IrPbNaH6 [P3m1]
functional: r²SCAN
average volume per atom: 11.8 Å³ per atom

alpha-nitrogen (N)
functional: r²SCAN+rVV10
calculated E_gap: 7.63 eV
measured: N2 (Pa-3): optical gap = 8.5 eV (film, 6 K, VUV absorption)

LiSrAs [P6_3/mmc]
functional: optB88-vdW
harmonic mean of the directional hole effective masses: 0.245 m_e
GH: 35.10 GPa
VRH-averaged elastic modulus E: 82.06 GPa
elastic stiffness constant C11: 96.44 GPa
elastic stiffness constant C12: 17.02 GPa

Rh4As4SO3 [Cm]
functional: r²SCAN
lowest Γ-point phonon frequency excluding acoustic modes (imaginary reported as negative): 124.5 1/cm

InAu2Pd [Fm-3m]
functional: LAK
average volume per atom: 19.1 Å³ per atom

CuTlSe2 [P-4m2]
functional: r²SCAN
K0: 54 GPa

In2ScYN4 [P4mm], +2% biaxial strain in the (001) plane
functional: HISS
lowest Γ-point phonon frequency excluding acoustic modes (imaginary reported as negative): 97.85 1/cm

beta-TeO3, -2% biaxial strain in the (0001) plane
functional: GGA-PBEsol
average volume per atom: 11.4 Å³ per atom
measured: unstrained TeO3 (R-3c): volume = 11.35 Å³/atom (diffraction)